Simulation summary

Within r²SCAN, BaCd2CoO5 in I4/mcm is found to have a volume of 13.6 Å³ per atom.

Within r2SCAN+rVV10, AgY2CuTe4 in P3m1 is found to have a volume of 29.5 Å³ per atom.

CsBaAsS4 in P21/m was studied in PBE, where its volume equals 33.5 Å³ per atom. In experiments on CsBaAsS4 (Pnma), the volume is 29.52 Å³/atom (220 K, diffraction).

NbMoFeB2 in Cmmm was studied in r²SCAN, where its volume equals 10.9 Å³ per atom.

Ba4Fe3TiO12 in Cm was studied in r²SCAN, where its volume equals 13.2 Å³ per atom.

Within r2SCAN+rVV10, TlCu2VS4 in Ama2 is found to have a volume of 21.3 Å³ per atom.

Within r²SCAN, Cs2RbIrO6 in Fm-3m is found to have a volume of 19.3 Å³ per atom.

Na2Ga2SnS6 in Fdd2 was studied in r2SCAN+rVV10, where its volume equals 23.8 Å³ per atom.

Cs2Ba2BiI3 in R-3m was studied in r2SCAN+rVV10, where its volume equals 50.6 Å³ per atom.

Within r²SCAN, Na2SnSe3 in C2/m is found to have a volume of 24.5 Å³ per atom.

PbF4 (lead tetrafluoride) in I41/a was studied in r²SCAN, where its volume equals 13.1 Å³ per atom. Experiment gives PbF4 (I4/mmm) a volume of 14.48 Å³/atom (diffraction).

Li3TaO4 in Pmn21 was studied in r²SCAN, where its volume equals 11.2 Å³ per atom. Experiment gives Li3TaO4 (C2/c) a volume of 9.43 Å³/atom (293 K, diffraction).

Within r2SCAN+U, Cu6CrO8 in Fm-3m is found to have a volume of 12.2 Å³ per atom.

Within r²SCAN, BaZn2(PO4)2 in R-3 is found to have a volume of 12.2 Å³ per atom. When BaZn2(PO4)2 (P21/c) is measured, the volume is 14.78 Å³/atom (diffraction).

Within PBE, AgF3 (silver trifluoride) in R-3c is found to have a volume of 16.9 Å³ per atom.

Within r2SCAN+D4, NH4PBr4 in C2/m is found to have a volume of 21.1 Å³ per atom.